Calculated properties

Task: estimate the rVV10 result for a neutral Te-on-Sb antisite defect (TeSb) (site 3 of 3) in Sb3AsTe3 [C2/m, #12] (42-atom cell, from the pure elements).
Answer: formation energy E_f 0.91 eV

Task: estimate the HSE12s result for substitutional O on the N site (ON) (site 1 of 4) in ordered Hf0.125Zr0.875N [P-6m2, #187] (4.17% O).
Answer: electronic density of states near the Fermi level (within about 0.4 eV) 0.221 states/eV per atom

Task: estimate the HSE06 hybrid DFT result for a (110)-oriented surface of V5MnRu4 [P4/mmm, #123] (8.3 Å film).
Answer: calculated energy band gap 0.00 eV

Task: estimate the r2SCAN meta-GGA result for a (100)-oriented surface of Hf5C4N [C2/m, #12] (4.7 Å film).
Answer: vacuum work function 4.35 eV

Q: What does r²SCAN+SOC give for the (11-20) surface of BaSrPtSi [R3m] (8.5 Å film)?
A: The electronic density of states near the Fermi level (within about 0.2 eV) is 0.952 states/eV per atom.

Task: estimate the MACE-MPA-0 (machine-learned potential) result for a (100)-oriented surface of TaVMo [P4/nmm, #129] (6.2 Å film).
Answer: surface formation energy 2.95 J/m²

Task: estimate the PET-MAD-S 1.6 (machine-learned potential) result for a neutral missing Zn atom (VZn) (site 2 of 2) in BeCd3Zn2Te6 [P1, #1] (24-atom cell, from the pure elements).
Answer: formation energy E_f 2.46 eV

Task: estimate the DFT-LDA result for a (010)-oriented surface of InSn3Bi [P2_1/m, #11] (8.0 Å film) (remark: doubtful: the cells may differ in a second way, such as a distortion that only some of them made, so their differences needn't come from the stated change).
Answer: electronic density of states near the Fermi level (within about 0.2 eV) 0.383 states/eV per atom

Task: estimate the DFT (PBEsol) result for Fr2CuF6 [Fm-3m] (remark: doubtful: the cells may differ in a second way, such as a distortion that only some of them made, so their differences needn't come from the stated change).
Answer: electronic density of states near the Fermi level (within about 0.4 eV) 0.341 states/eV per atom

Q: What does DFT-LDA give for substitutional Si on the Ga site (SiGa) in Mo2GaC MAX phase [P6_3/mmc, #194] (1 in 8) (remark: doubtful: it includes the strain energy of another functional's geometry)?
A: The substitution energy E_sub is -0.12 eV.

Q: What does HSE06 hybrid DFT give for K3Ni2F7 [I4/mmm] (remark: not the ground state)?
A: The calculated largest energy gap near the Fermi level is 5.300 eV, the calculated HOMO-LUMO gap is 5.300 eV and the maximum atom-resolved spin moment is 1.807 Bohr magnetons.

Q: What does r2SCAN meta-GGA give for a sheet of WReSe4 [Pmmn] (2 layers)?
A: The vacuum work function is 4.21 eV.

Q: What does HSE06 hybrid DFT give for a (11-20)-oriented surface of Pt2PdTe6 [P-31m, #162] (10.5 Å film)?
A: The electronic density of states near the Fermi level (within about 0.2 eV) is 0.327 states/eV per atom.

Task: estimate the optPBE-vdW result for a neutral Zn self-interstitial (Zn_i) in Ba3Zn4Si4 [Immm, #71] (33-atom cell, from the pure elements) (remark: doubtful: it includes the strain energy of another functional's geometry).
Answer: formation energy E_f 1.38 eV

Q: What does DFT (PBEsol) give for substitutional Cu on the Ni site (CuNi) (site 1 of 3) in CoNi7 [P-6m2, #187] (1 in 21)?
A: The electronic density of states near the Fermi level (within about 0.4 eV) is 1.444 states/eV per atom, the degree of spin polarisation around EF is -69.98 %, the net spin magnetic moment per cell is 18 Bohr magnetons and the maximum atom-resolved spin moment is 1.795 Bohr magnetons.

Task: estimate the DFT-LDA result for a (010)-oriented surface of disodium peroxide (NaO) [Immm, #71] (19.4 Å film).
Answer: IP 4.01 eV

Q: What does HSE06 hybrid DFT give for Nb2TiC3 [C2/m, #12]?
A: The calculated energy band gap is 0.00 eV.

Experiment gives bulk Si (Ia-3) a band gap of 0.03 eV (far-infrared transmission).
Q: What does HSE06 hybrid DFT give for a (110)-oriented surface of BC8 elemental silicon (7.0 Å film, hydrogen-capped)?
A: The calculated energy band gap is 1.68 eV.

Q: What does DFT-LDA give for a neutral missing C atom (VC) in Ti2CGe [R-3m, #166] (28-atom cell)?
A: The electronic density of states near the Fermi level (within about 0.4 eV) is 0.574 states/eV per atom.

Task: estimate the r2SCAN meta-GGA result for a neutral missing Ti atom (VTi) (site 2 of 4) in Ti2SiMoC4 [P3m1, #156] (48-atom cell) (remark: doubtful: the average over energy may be far from the value at the Fermi level itself, and can even change the other way).
Answer: electronic density of states near the Fermi level (within about 0.4 eV) 0.384 states/eV per atom

Task: estimate the DFT (PBEsol) result for a (100)-oriented surface of LaRuNiGa2 [P4/nmm, #129] (8.7 Å film) (remark: doubtful).
Answer: electronic density of states near the Fermi level (within about 0.2 eV) 0.650 states/eV per atom

Task: estimate the HSE06 hybrid DFT result for Rh6CuAl5 [Cmmm].
Answer: calculated energy band gap 0.00 eV

Q: What does DFT (PBEsol) give for a (11-20)-oriented surface of Ti2Cr2C3N [R-3m, #166] (4.4 Å film)?
A: The surface formation energy is 3.15 J/m².

Q: What does HSE06 hybrid DFT give for a neutral Sb-on-Al antisite defect (SbAl) (next to 4 As) in GaAlAsSb [P-4m2, #115] (32-atom cell, from the pure elements) (remark: doubtful: it includes the strain energy of another functional's geometry)?
A: The formation energy E_f is 2.86 eV.

Task: estimate the r2SCAN meta-GGA result for a (110)-oriented surface of LiBa2RuO6 [Fm-3m, #225] (8.5 Å film).
Answer: electronic density of states near the Fermi level (within about 0.2 eV) 0.340 states/eV per atom, degree of spin polarisation around EF 98.98 % and maximum atom-resolved spin moment 1.005 Bohr magnetons

Task: estimate the HSE06 hybrid DFT result for substitutional Pb on the Ti site (PbTi) in TiPdTe4 [P-3m1, #164] (1 in 4).
Answer: electronic density of states near the Fermi level (within about 0.4 eV) 0.301 states/eV per atom

Q: What does HSE12s give for a sheet of TiMnS4 [P2/m] (2 layers)?
A: The net magnetic moment μ is 0.50 μ_B/atom.

Q: What does HSE06 hybrid DFT give for substitutional In on the Ge site (InGe) in Ga2Ge2O7 [P2_1/c, #14] (1 in 8)?
A: The calculated largest energy gap near the Fermi level is 2.365 eV, the calculated HOMO-LUMO gap is 2.365 eV, the net spin magnetic moment per cell is 1 Bohr magnetons and the maximum atom-resolved spin moment is 0.800 Bohr magnetons.

Q: What does r²SCAN+SOC give for W substituting for V (site 1 of 2) in TaV3Mo4 [Pmmm] (1 in 12)?
A: The substitution energy E_sub is 0.01 eV.

Q: What does r2SCAN meta-GGA give for substitutional Si on the Ga site (SiGa) (site 3 of 3) in ScCu4Ga3O8 [P2/m, #10] (1 in 6)?
A: The lattice parameter along the a axis is 5.216 angstrom, the lattice parameter b is 3.017 angstrom, the lattice parameter c is 11.47 angstrom, the mean dopant–neighbour distance over the 6 closest atoms is 1.842 angstrom and the volumetric strain based on volume per atom is -0.583 %.

Task: estimate the optB88-vdW result for ordered Sc3In0.5Ga0.5 [P4/mmm, #123].
Answer: electronic density of states near the Fermi level (within about 0.4 eV) 1.397 states/eV per atom

Q: What does HSE06 hybrid DFT give for a (010)-oriented surface of Ta3O7F [Cmmm, #65] (16.0 Å film)?
A: The calculated energy band gap is 3.79 eV.